Within GW (G0W0 from r²SCAN), a two-dimensional crystal of Na2HfI6 in R-3 (2 monolayers) is found to have a calculated direct gap Eg,dir of 4.805 eV.

Within hybrid DFT (HSE06), a thin film exposing the (10-10) face of Na3Sr3Sb2Bi (about 14 Å thick, orientation given in the ordered crystal's axes, with calcium in place of the outermost strontium) is found to have a calculated direct gap Eg,dir of 1.016 eV.

The (110) surface of Cs2TiF6 in Fm-3m (12.7 Å film) was studied in DFT (PBEsol), where its calculated direct gap Eg,dir equals 4.931 eV.

The (010) face of ThZrTiO6 in Cm (film 7.8 angstroms in thickness) was studied in hybrid DFT (HSE06), where its calculated direct gap Eg,dir equals 5.076 eV.

Within hybrid DFT (HSE06), the (11-20) surface of FrLuSe2 in R-3m (4.1 Å film) is found to have a calculated direct gap Eg,dir of 3.292 eV.

Within hybrid DFT (HSE06), the (001) surface of BaCrO4 in Cmcm (7.9 Å film) is found to have a calculated direct gap Eg,dir of 4.281 eV. Measurements on bulk BaCrO4 (Pnma) find a band gap of 2.6 eV.

Within r²SCAN+D3(BJ)-ATM, the (100) surface of Zn2AlNO2 in Cmc21 (9.5 Å film) is found to have a calculated direct gap Eg,dir of 2.490 eV.

Within DFT-LDA, GaAl2PSb2 in Imm2 is found to have a calculated direct gap Eg,dir of 0.458 eV.

The (010) surface of GaAl2P2Sb in Cm (10.0 Å film) was studied in HSE12s+SOC, where its calculated direct gap Eg,dir equals 1.470 eV.

Within DFT-LDA, a two-dimensional crystal of RhTeBr in C2/m (3 monolayers) is found to have a calculated direct gap Eg,dir of 0.629 eV.

Rb4KI5 in I4/mmm was studied in DFT (PBEsol), where its calculated direct gap Eg,dir equals 3.793 eV.

A two-dimensional crystal of LaHCl2 in R3m (number of layers: 1) was studied in HSE06+D3, where its calculated direct gap Eg,dir equals 6.090 eV.

Within DFT (r2SCAN), the (010) face of MgHgZnTe3 in Cm (film 8.9 angstroms in thickness) is found to have a calculated direct gap Eg,dir of 1.949 eV.

CdHg2ZnS4 in I-42m was studied in hybrid DFT (HSE06), where its calculated direct gap Eg,dir equals 1.361 eV.

Within hybrid DFT (HSE06), the (100) surface of SrAgTaS4 in P21/m (11.8 Å film) is found to have a calculated direct gap Eg,dir of 2.876 eV.

Within HISS, a two-dimensional crystal of Mo3S2Se3Te in Cm (2 monolayers) is found to have a calculated direct gap Eg,dir of 1.078 eV.

H4NI in P4/nmm was studied in HSE06+D3, where its calculated direct gap Eg,dir equals 4.796 eV and its hole effective mass mh* harmonically averaged over directions equals 1.589 m₀.

Within hybrid DFT (HSE06), the (110) surface of MgZrN2 in I41/amd (7.9 Å film) is found to have a calculated direct gap Eg,dir of 1.716 eV.

The (100) face of ordered Na0.8Li0.2I in Immm (film 6.7 angstroms in thickness) was studied in optB88-vdW, where its calculated direct gap Eg,dir equals 3.014 eV.

The (001) face of monazite-type PbSeO4 (film 10.5 angstroms in thickness) was studied in HISS+SOC, where its calculated direct gap Eg,dir equals 5.449 eV. Measurements on bulk PbSeO4 (P21/c) find a band gap of 4.3 eV (powder, diffuse reflectance).

The (001) face of tolovkite (IrSbS) (film 6.0 angstroms in thickness) was studied in DFT (r2SCAN), where its calculated direct gap Eg,dir equals 0.593 eV.

Within HSEsol, Sb3AsS6 in P21/m is found to have a calculated direct gap Eg,dir of 0.872 eV.

The (110) face of CuIrS2 in P21/m (film 12.2 angstroms in thickness) was studied in vdW-DF2, where its calculated direct gap Eg,dir equals 0.809 eV.

Within DFT-LDA, a two-dimensional crystal of CoCl3 in R-3 (2 monolayers) is found to have a calculated direct gap Eg,dir of 0.960 eV.

The (10-10) surface of Ga3As2Sb in P31m (6.2 Å film) was studied in rSCAN, where its calculated direct gap Eg,dir equals 1.336 eV.

Within DFT (r2SCAN), the (11-20) surface of MgZrO3 in R-3 (10.7 Å film) is found to have a calculated direct gap Eg,dir of 3.942 eV.

The (001) surface of K2TeBr4I2 in C2/m (12.9 Å film) was studied in HISS, where its calculated direct gap Eg,dir equals 2.938 eV.

The (11-20) face of Sr2P in R-3m (film 8.8 angstroms in thickness) was studied in hybrid DFT (HSE06) (remark: doubtful: the gap is so narrow that the bands may be crossed or inverted), where its calculated direct gap Eg,dir equals 0.410 eV.

Hf3Zr2Se10 in C2/m was studied in HSE06+D3, where its calculated direct gap Eg,dir equals 1.254 eV.

Within DFT (PBEsol), the (010) face of SrSbS2I in P21/m (film 13.1 angstroms in thickness) is found to have a calculated direct gap Eg,dir of 1.956 eV.

Within HISS, ordered Hf0.5Zr0.5S2 in C2/m is found to have a calculated direct gap Eg,dir of 2.115 eV.

Within DFT (r2SCAN), the (10-10) surface of AcOH in R-3m (4.8 Å film) is found to have a calculated direct gap Eg,dir of 2.083 eV.